First-principles data

| Compound | Space group | System | Method | Computed smallest direct gap [eV] | measured |
|---|---|---|---|---|---|
| ordered Ga0.5Al0.5P0.5Sb0.5 | R3m | - | HSE06@PBE | 0.889 | - |
| TeZn | - | (10-10) film, thickness ≈ 7 Å | HSE06@PBE | 2.613 | - |
| Ge4H | - | sheet, Cl-terminated in place of the outermost H | HSE06 | 0.859 | - |
| α-Cl2Zn(110) surface | - | 10.3 Å thick film | HSE06@PBE | 5.106 | - |
| Mo2Si6W | C222 | - | SCAN | 0.759 | - |
| In2BAlN4 | I-4 | (100) surface, 11.4 Å film | PBE0+D4 | 1.669 | - |
| PbSn3O8 | Cmmm | (100) surface, 6.8 Å film | PBEsol | 1.010 | - |
| HfO4Sn(010) surface | P21/m | 5.2 Å thick film | PBEsol | 1.654 | - |
| perovskite BaS3Zr(001) surface | - | 3.5 Å thick film | HSE06@PBE | 1.902 | bulk BaS3Zr (Pnma): band gap = 1.78 eV (powder, diffuse reflectance) |
| GaN3Sr3(0001) surface | P63/m | 5.4 Å thick film | PBEsol | 0.869 | - |
| ordered Ga0.75Al0.25P0.75As0.25(11-20) surface | R3m | 9.7 Å thick film | PBE | 1.305 | - |
| MgI2O6 | P3 | - | HSEsol | 4.340 | - |
| Ga2InP3(010) surface | Imm2 | 5.9 Å thick film | HSE06@PBE | 1.535 | - |
| AsSbSe2Te | R3m | - | HSE06@PBE | 0.539 | - |
| K2NiF4-type Ba2O4Pb(001) surface | - | 13.4 Å thick film | PBE | 1.456 | - |
| ordered Mg0.5Zn0.5O | P4/mmm | - | PBEsol | 2.819 | Mg0.5Zn0.5O (alloy, P63mc): band gap = 4.5 eV (film) |